DFT results

Crystal & Space group & Case & Method & Result & experimental value \\
\hline
Ta5NbN6 & Cm & -3% uniaxial strain along [010] & DFT (PBE) & volume 11.4 Å³ per atom & - \\
RuCo₂NiSi₈ & R3m & ε_[112̄0] = -1.5%, uniaxial & SevenNet-0 (machine-learned potential) & volume 13.5 Å³ per atom & - \\
GaSbPAs & R3m & - & DFT (PBEsol) & volume 26.6 Å³ per atom & - \\
ordered W₀.₅Mo₀.₅S₁.₅Se₀.₅ & P3m1 & -1% equibiaxial strain in (0001) & GW (G0W0 from PBEsol) & calculated band gap 1.13 eV & - \\
CuCo & R3̄m & - & MACE-MPA-0 (machine-learned potential) & shear modulus (Hill average) 76.98 GPa; Young's modulus (Hill average) 201.4 GPa; elastic constant C11 331.1 GPa; elastic constant C12 149.3 GPa; elastic constant C13 84.36 GPa; elastic constant C33 292.1 GPa & - \\
rock-salt CaSe & Fm-3m & +3.38% shear strain between [001] and [110] & B3PW91 & calculated band gap 3.30 eV & unstrained CaSe (NaCl type, Fm-3m): band gap 3.85 eV (single crystal, 2 K, indirect, X conduction band to Γ valence band) \\
β-Si₃N₄ & - & under an applied pressure of 6 GPa & DFT (PBEsol) & lattice constant a 7.565 Å; lattice constant c 2.890 Å; density 3.253 g/cm³; mean distance to the nearest neighbour 1.723 Å; shortest distance from Si to its first shell of neighbours 1.721 Å; longest distance from Si to its first shell of neighbours 1.729 Å & Si3N4 (β, P63/m) at ambient pressure: a = 7.608, c = 2.911 Å, density 3.1 g/cm³ (ceramic, hot-pressed) \\
BaH₂ & Pnma & - & DFT (PBEsol) & volume 17.8 Å³ per atom & volume 18.54 Å³/atom (diffraction) \\
HgBr₂ & P4₂/nmc & -1% equibiaxial strain in (001) & r²SCAN+D3(BJ) & energy relative to the unstrained cell 0.350 meV/atom; mean in-plane stress, positive in tension -0.160 GPa & - \\
Ni₂SiO₄ spinel & - & -2.4% equibiaxial strain in (111) & rigid-ion Morse (force field) & volume 9.2 Å³ per atom & unstrained Ni2SiO4 (Fd-3m): volume 9.30 Å³/atom (293 K, diffraction) \\
Zr₃Si₃N₈ & R3 & - & DFT (LDA) & electron effective mass 0.98 electron masses & - \\
GaAlNAs & P3m1 & +2% equibiaxial strain in (0001) & SevenNet-l3i5 (machine-learned potential) & energy relative to the unstrained cell 4.736 meV/atom; mean in-plane stress, positive in tension 2.227 GPa & - \\
ordered Hf₀.₅Ti₀.₅NbSi₂ & Pm & +1.5% equibiaxial strain in (100) & DFT (r2SCAN) & lattice constant a 5.034 Å; lattice constant b 3.773 Å; lattice constant c 6.690 Å; density 6.856 g/cm³; mean distance to the nearest neighbour 2.519 Å; shortest distance from Nb to its first shell of neighbours 2.587 Å & - \\
Fe₂Pd & P6̄m2 & - & EAM (force field) & volume 12.9 Å³ per atom & - \\
ordered In₁.₅Ga₀.₅O₃ & R3 & - & DFT (PBE) & electron effective mass 0.15 electron masses & - \\
Co₂PtNiSi₄ & Pm & under an applied pressure of 1.5 GPa & DFT (PBEsol) & longest distance from Si to its first shell of neighbours 2.696 Å; change in volume -0.737 % & - \\
PdPtAu₂ & P6̄m2 & - & DFT (LDA) & volume 15.6 Å³ per atom & - \\
MgZnAsCl & P3m1 & - & hybrid DFT (HSE06) & calculated smallest direct gap 0.348 eV & - \\
ScTlMo₂O₈ & P3̄m1 & ε_[0001] = -2.4%, uniaxial & DFT (PBEsol) & volume 17.6 Å³ per atom & - \\
TaWMo₂ & Cmm2 & - & DFT (r2SCAN) & density of states within about 0.2 eV of the Fermi level 0.403 states/eV per atom; mean Fermi velocity 7.340 10⁵ m/s & - \\
chalcopyrite CuGaSe₂ & - & +0.5% equibiaxial strain in (001) & DFT (PBE) & strain normal to the (001) plane -0.562 % & - \\
Cs₃TaO₈ & I4̄2m & - & DFT (PBEsol) & volume 18.4 Å³ per atom & - \\
SnSe & Cmcm & ε_[100] = -1.5%, uniaxial & LDA (VWN) & hole mass (harmonic mean over directions) 0.114 m_e & unstrained SnSe (orthorhombic, distorted NaCl, Pnma): hole mass 0.15 m_e \\
Ca2Si2Se3Te3 & Cm & - & DFT (PBEsol) & formation energy -0.61 eV per atom & - \\